PET-OMAD-S (machine-learned potential) gives BaTaO3 [Pm-3m, no. 221] a V/N of 13.5 Å³ per atom.

EAM (force field) gives D022 titanium trialuminide (under 3 GPa pressure) (remark: doubtful: it relaxed to a cell whose proportions differ from the given one's by over 8%) a V/N of 16.3 Å³ per atom.

PET-OMAD-S (machine-learned potential) gives PbSn [R-3m, no. 166] (initial space group R3m) (remark: doubtful: it relaxed to a cell whose proportions differ from the given one's by over 8%) a V/N of 30.2 Å³ per atom.

PBEsol predicts that WMo6 [R-3] has a V/N of 15.4 Å³ per atom.

PET-MAD-S 1.6 (machine-learned potential) predicts that Ti2IrPtSi4 [Pm] (+1% uniaxial strain along [010]) has a V/N of 14.6 Å³ per atom.

r2SCAN predicts that ordered GaP0.25Sb0.75 [P-4m2, no. 115] has a V/N of 26.6 Å³ per atom.

PBE predicts that ordered Ba0.5Sr0.5TiO3 [Fm-3m, no. 225] (uniaxially strained by -0.8% along [001]) has a V/N of 12.6 Å³ per atom.

PBE+U predicts that Mn2FeAs2O8 [P21/c, no. 14] has a V/N of 15.0 Å³ per atom.

PBEsol predicts that AgNbS3 [R-3, no. 148] (R3 ordered phase, 38% dissimilar pairs) has a V/N of 19.6 Å³ per atom.

PBEsol predicts that ZrGe3Si2N8 [C2] has a V/N of 11.2 Å³ per atom.

MACE-MPA-0 (machine-learned potential) predicts that RuWO5 [P4/mmm, no. 123] has a V/N of 17.5 Å³ per atom.

PBEsol gives MnFeNi6 [Cmmm, no. 65] (+1.5% equibiaxial strain in (001)) a V/N of 10.9 Å³ per atom.

In the lab, SrTiO3 (Pm-3m) shows a volume of 11.85 Å³/atom (diffraction). PET-MAD-S 1.6+D3(BJ) (machine-learned potential) predicts that cubic SrTiO3 [Pm-3m] has a V/N of 11.8 Å³ per atom.

MACE-MPA-0 (machine-learned potential) gives AlInC3N6 [R3c, no. 161] a V/N of 12.6 Å³ per atom.

PBEsol gives LiPF4 [P-43m, no. 215] a V/N of 13.5 Å³ per atom.

LDA predicts that Cu5NiSn2 [Amm2, no. 38] (-1% equibiaxial strain in (010)) has a V/N of 13.0 Å³ per atom.